Calculations on TaNbC (space group R3m, no. 160) with SevenNet-0 (machine-learned potential) (remark: without LO-TO splitting) yield a highest-frequency Γ mode without LO–TO splitting of 564 cm^-1. With PW91, we obtain for a sheet of HfTe2 (hafnium ditelluride) (+1% equibiaxial in-plane strain) (remark: without LO-TO splitting) a highest-frequency Γ mode without LO–TO splitting of 174 cm^-1. Calculations on NbTaLi2O6 (space group R-3, no. 148) with PBE (remark: without LO-TO splitting) yield a highest-frequency Γ mode without LO–TO splitting of 867 cm^-1. Calculations on MoTaSi2 (space group R-3m) with PET-MAD-S 1.6 (machine-learned potential) (remark: without LO-TO splitting) yield a highest-frequency Γ mode without LO–TO splitting of 369 cm^-1. With LDA, we obtain for ordered Al0.5In0.5N (space group R-3m, no. 166) (uniaxial strain ε = +1.5% along [0001]) (remark: without LO-TO splitting) a highest-frequency Γ mode without LO–TO splitting of 611 cm^-1. Calculations on AgAl3 (space group P4/mmm) (-3% biaxial strain in the (001) plane) with LDA (remark: without LO-TO splitting) yield a highest-frequency Γ mode without LO–TO splitting of 315 cm^-1. Calculations on NbAlCs4Br12 (space group R-3m, no. 166) with SevenNet-l3i5 (machine-learned potential) (remark: without LO-TO splitting) yield a highest-frequency Γ mode without LO–TO splitting of 261 cm^-1. Calculations on Ta5W5N12 (space group P321) with MACE-MPA-0 (machine-learned potential) (remark: without LO-TO splitting) yield a highest-frequency Γ mode without LO–TO splitting of 510 cm^-1. With PET-OMat-S (machine-learned potential), we obtain for ZnGeN2 (space group R3m) (at 7.5 GPa) (remark: without LO-TO splitting) a highest-frequency Γ mode without LO–TO splitting of 767 cm^-1. Experimentally, ZnGeN2 (Pna21) at ambient pressure has a highest zone-centre phonon of 785.9 cm⁻¹ (single crystal, polarized micro-Raman). With PBE, we obtain for B19 PdTi (uniaxial strain ε = +1.5% along [010]) (remark: without LO-TO splitting) a highest-frequency Γ mode without LO–TO splitting of 229 cm^-1. Calculations on trigonal selenium (under biaxial strain of +1.6% in the (0001) plane) with PBE+D3(BJ) (remark: without LO-TO splitting) yield a highest-frequency Γ mode without LO–TO splitting of 206 cm^-1. In experiments on unstrained Se (P3221), the highest zone-centre phonon is 237 cm⁻¹ (Raman-active A1 mode). Calculations on AlSb (aluminum antimonide) (in the unit cell of GaSb) with PBE (remark: without LO-TO splitting) yield a highest-frequency Γ mode without LO–TO splitting of 305 cm^-1. When unstrained AlSb (F-43m) is measured, the highest zone-centre phonon is 319 cm⁻¹ (infrared reststrahlen reflectivity). With PBEsol, we obtain for MgBi2TiO6 (space group R-3) (remark: without LO-TO splitting) a highest-frequency Γ mode without LO–TO splitting of 686 cm^-1. With LDA, we obtain for TiCo2Al (space group P4/mmm) (-1.6% uniaxial strain along [001]) (remark: without LO-TO splitting) a highest-frequency Γ mode without LO–TO splitting of 429 cm^-1. Calculations on MgCdHgSe3 (space group P3m1) with PET-OMAD-S (machine-learned potential) (remark: without LO-TO splitting) yield a highest-frequency Γ mode without LO–TO splitting of 276 cm^-1. With MACE-MPA-0 (machine-learned potential), we obtain for rock-salt hafnium carbide (space group Fm-3m, no. 225) (at p = 5 GPa) (remark: without LO-TO splitting) a highest-frequency Γ mode without LO–TO splitting of 405 cm^-1.